According to PBEsol, TaOS in Pmn21 has a volume of 15 Å³/atom.
According to PBE+D3(BJ), tetragonal ordered Cd0.5Hg0.5BrI in P-4m2 (under biaxial strain of +1.5% in the (001) plane) has a lattice constant a of 4.380 Å, a lattice constant c of 11.52 Å, a density of 5.460 g/cm³, a mean distance to the nearest neighbour of 2.747 Å, a shortest distance from Cd to its first shell of neighbours of 2.812 Å and a longest distance from Cd to its first shell of neighbours of 2.812 Å.
According to LAK, SrLu2SnO6 in R32 (remark: doubtful: it includes the strain energy of another functional's geometry) has a formation energy of -3.0 eV/atom.
According to PBEsol, tetragonal B2S2Te in I41md (external pressure of 1.5 GPa) has a calculated band gap of 1.7 eV.
At the SCAN level, elpasolite Cs2I6LaLi (remark: doubtful: it includes the strain energy of another functional's geometry) shows a formation energy of -1.8 eV/atom.
At the r2SCAN level, orthorhombic Fe2MnNi5Pt4 in Pmm2 (under biaxial strain of +2% in the (100) plane) shows a magnetic moment of 1.3 μB/atom.
According to HSE06@PBE, a sheet of HfZrS2Se2 (+1% biaxial strain in its plane) has an electron affinity of 4.8 eV.
According to PBEsol, rhombohedral Co7Mo3Nb3 in R3m (-2% axial strain in the [0001] direction) has a density of states within about 0.4 eV of the Fermi level of 1.141 states/eV per atom.
Experiment gives SrTiO3 (Pm-3m) a volume of 11.85 Å³/atom (diffraction). At the SCAN level, SrTiO3 in Amm2 shows a volume of 12 Å³/atom.
According to PBEsol, rhombohedral AlGa5N6 in R3 has an electron effective mass of 0.20 m_e.
In the lab, AlSb (sphalerite, F-43m) shows a formation enthalpy of -12.44 kcal/mol, or -0.2697 eV/atom (298 K, extrapolated from 800 K with constant ΔCp, solid-electrolyte emf). At the PBEsol level, B1 aluminum antimonide shows a formation energy of 0.0 eV/atom.
At the LDA level, double perovskite Ba2LuNbO6 shows a calculated smallest direct gap of 2.933 eV.